First-principles data

| formula | space group | method | atomic volume [A^3/atom] | experimental value |
|---|---|---|---|---|
| β-Ge3N4 | - | PET-OMAD-S (machine-learned potential) | 12 | - |
| SiSn | #40 | PET-OMat-S (machine-learned potential) | 28 | - |
| In2NSb | #160 | PET-OMat-S (machine-learned potential) | 25 | - |
| scheelite-type BaWO4 | #88 | MACE-MPA-0 (machine-learned potential) | 18 | - |
| In2GaAl3P6 | #157 | GFN1-xTB (tight binding) | 23 | - |
| KAlF4 | #119 | SevenNet-0 (machine-learned potential) | 17 | KAlF4 (P4/mbm): volume = 13.06 Å³/atom (diffraction) |
| Ag2AuIn | #22 | PET-OMat-S (machine-learned potential) | 19 | - |
| anhydrite (CaSO4) | - | SevenNet-0 (machine-learned potential) | 13 | volume = 12.72 Å³/atom (diffraction) |
| tetragonal YOCl | P4/nmm | PBE | 17 | volume = 16.75 Å³/atom (diffraction) |
| ScGaF6 | #148 | PET-MAD-S 1.6 (machine-learned potential) | 13 | - |
| TiWO5 | #31 | PBE | 14 | - |
| In3Al3Sb5P | #8 | LDA | 30 | - |
| NaLiH2 | #123 | PW91 | 12 | - |
| YLuO3 | #156 | PBE | 13 | - |
| B6P5N | #157 | PBE | 11 | - |
| TaPbSe2 | #187 | PBE | 25 | volume = 23.96 Å³/atom (diffraction) |
| InGaSe2 | #160 | BLYP+D3(BJ) | 27 | - |
| PdPtSe4O10 | P-1 | rVV10 | 15 | - |
| L12 LaPb3 | - | PBEsol | 29 | volume = 29.52 Å³/atom (diffraction) |
| Mg2Cd2HgTe5 | C2 | PET-OMat-S+D3(BJ) (machine-learned potential) | 34 | - |
| TlGaGe2Te2 | R3m | PET-MAD-S 1.6+D3(BJ) (machine-learned potential) | 30 | - |
| HfTiNbN3 | #44 | r2SCAN | 11 | - |
| TiO2 | #154 | LDA | 19 | TiO2 (P42/mnm): volume = 10.41 Å³/atom (diffraction) |
| Bi2O2IBr | #31 | r2SCAN | 24 | - |